Simulation summary

r2SCAN+U run on FeSbO4 (I41md, #109) finished: net moment = 0.00 μB/atom
DFT-r2SCAN run on W2BeB (Amm2, #38) finished: density = 14.90 g/cm³, energy above competing phases = -52 meV/atom, cohesive energy = 6.86 eV/atom, states at Fermi level = 0.37 per eV per atom
DFT-r2SCAN run on FeTa2O6 (P42/mnm) finished: volume = 11.6 Å³/atom; vs measured: volume = 11.52 Å³/atom (diffraction)
r2SCAN+rVV10 run on Mg3HgTe4 (P-43m) finished: computed band gap = 1.56 eV
r2SCAN+rVV10 run on Sr4Mg3Al5 (P63/mmc) finished: net moment = 0.00 μB/atom
DFT-r2SCAN run on CaCu5-type YCu5 (P6/mmm, #191) finished: bulk modulus = 124 GPa
DFT-HSE06 run on Rb2LiAsO4 (Cmc21, #36) finished: computed band gap = 5.67 eV
DFT-r2SCAN run on Cu7Ag (Pmmm, #47), B interstitial (B_{i}) finished: binding energy of one added B atom = -1.48 eV, volume that one added B atom takes up = 9.7 Å³, change of the cell's net moment with one B atom added = 0.00 μB